DFT results

Crystal & Symmetry & Case & expt. & Theory & Remark & Result \\
\hline
Al6MoWCo4 & I4/mmm & - & - & r2SCAN meta-GGA & - & volume per atom 12.6 Å^3/atom \\
tetragonal La4SnSe3 & No. 139 & uniaxial strain ∥ [100]: -0.8% & - & HISS & - & average DOS within approximately ±0.2 eV of the Fermi level 0.328 states/eV per atom; ΔE vs. the undeformed cell 0.992 meV per atom; tension-positive uniaxial stress -1.318 GPa \\
monoclinic NbNi3Al4 & No. 6 & - & - & r2SCAN+rVV10 & - & average DOS within approximately ±0.2 eV of the Fermi level 0.676 states/eV per atom \\
Cu4Al3GaGe4 & I4mm & - & - & LAK & - & average DOS within approximately ±0.4 eV of the Fermi level 0.274 states/eV per atom \\
tetragonal ZnGa2SiN4 & No. 121 & - & - & r2SCAN-L & - & volume per atom 10.9 Å^3/atom \\
tetragonal Co2CrS4 & No. 111 & - & - & HSE06 hybrid DFT & doubtful: it includes the strain energy of another functional's geometry & formation energy from the elements -0.45 eV per atom \\
orthorhombic PbSi4C & No. 44 & ε = -3.6% along [010], all other strain components zero & - & HISS & - & calculated band gap 0.00 eV \\
cubic Ti2RhZn & No. 225 & - & - & optPBE-vdW & - & average DOS within approximately ±0.2 eV of the Fermi level 1.166 states/eV per atom; average Fermi velocity 2.296 10⁵ m/s \\
LaSc2In2N5 & C2/m & on the lattice of YSc2In2N5 & - & r2SCAN meta-GGA & - & mean nearest-neighbour distance 2.225 Å; mean distance d_avg of the 6 nearest atoms from the La site 2.446 Å \\
tetragonal Si3Ge2Sn & No. 119 & - & - & GFN1-xTB (tight binding) & - & G_VRH 33.49 GPa; aggregate Young's modulus Y (VRH) 87.84 GPa; single-crystal elastic constant C11 131.0 GPa; single-crystal elastic constant C12 41.39 GPa; single-crystal elastic constant C13 60.34 GPa; single-crystal elastic constant C33 112.3 GPa \\
trigonal CsGeO6I & No. 149 & - & - & MS0 & - & formation energy from the elements -1.25 eV per atom \\
orthorhombic CdAs2 & No. 33 & - & - & DFT (PBEsol) & - & bulk modulus B 50 GPa \\
rhombohedral AcRhH6 & No. 166 & - & - & PBEsol+SOC & - & volume per atom 9.6 Å^3/atom \\
tetragonal V2CO & No. 141 & - & - & HSE06 hybrid DFT & - & volume per atom 9.0 Å^3/atom \\
tetragonal InAl2P3 & No. 119 & - & - & AK13 & - & calculated minimum direct band gap 2.859 eV \\
cubic RhRuAl2 & No. 225 & - & - & r2SCAN meta-GGA & - & single-crystal elastic constant C44 130.4 GPa; Poisson's ratio from the Hill-averaged bulk and shear moduli 0.249; v_L (polycrystal) 7.014 km/s; transverse elastic wave velocity in the polycrystal 4.054 km/s; θ_D^el 567.3 K \\
tetragonal SrCuAsF & No. 129 & - & - & DFT (PBEsol) & without LO-TO splitting & top zone-centre optical mode 289 cm^-1 \\
Al2SeS & P3m1 & - & - & BEEF-vdW & - & calculated minimum direct band gap 2.579 eV \\
Sc4LaBi3O12 & P1 & - & - & r2SCAN meta-GGA & - & volume per atom 13.7 Å^3/atom \\
orthorhombic BaCu3O4 & No. 65 & - & - & r2SCAN+rVV10 & - & formation energy from the elements -1.33 eV per atom \\
Ga5Sb3Se3 & Pmm2 & - & - & HSE06 hybrid DFT & - & calculated minimum direct band gap 0.830 eV \\
monoclinic Sc2InYN4 & No. 10 & - & - & MN15-L & - & directional harmonic mean hole mass ⟨1/m_h*⟩⁻¹ 0.452 m₀ \\
WTlOI3Br & Cm & - & - & optB86b-vdW & doubtful: it includes the strain energy of another functional's geometry & excess enthalpy over a mechanical mixture of C2/m WTlOBr4 and C2/m WTlOI4 1.542 meV per atom \\
tetragonal Ba4Hf3O10 & No. 139 & - & - & r2SCAN meta-GGA & doubtful & directional harmonic mean hole mass ⟨1/m_h*⟩⁻¹ 1.505 m₀ \\
tetragonal Y3RuZn2 & No. 123 & - & - & HSE06 hybrid DFT & without LO-TO splitting & top zone-centre optical mode 200 cm^-1 \\
tetragonal FePdCu2 & No. 99 & uniaxial strain ∥ [100]: +2% & - & r2SCAN meta-GGA & - & average DOS within approximately ±0.2 eV of the Fermi level 0.507 states/eV per atom; average Fermi velocity 4.839 10⁵ m/s; spin polarisation in the vicinity of the Fermi level -45.45 %; maximum site-projected spin moment 3.202 Bohr magnetons; ΔE vs. the undeformed cell 1.933 meV per atom; tension-positive uniaxial stress 2.417 GPa \\
cubic W2MoRu & No. 225 & - & - & vdW-DF3-opt1 & - & volume per atom 15.2 Å^3/atom \\
OsO4 & I-42m & at 8 GPa & OsO4 (C2) at ambient pressure: volume 16.43 Å³/atom (diffraction) & r2SCAN+D3(BJ) & - & volume per atom 12.2 Å^3/atom \\
tetragonal CaZr2Ir2 & No. 139 & (001) biaxial strain, ε_∥ = +3%, ε_⊥ = 0 & - & r2SCAN meta-GGA & - & average DOS within approximately ±0.2 eV of the Fermi level 0.763 states/eV per atom; ΔE vs. the undeformed cell 31.33 meV per atom; half-trace of the in-plane stress tensor (compression negative) 7.026 GPa \\
tetragonal Pb5SSe3Te & No. 107 & uniaxial strain ∥ [001]: -2.25% & - & DFT (PBEsol) & doubtful: the gap is so narrow that the bands may be crossed or inverted & calculated band gap 0.09 eV \\
CoMn3Ni4 & P4/mmm & - & - & DFT (PBEsol) & not the ground state & volume per atom 10.5 Å^3/atom \\
rhombohedral Co3Si2 & No. 166 & in the Co3Ge2 lattice & - & PBEsol+DMFT & - & calculated band gap 0.00 eV \\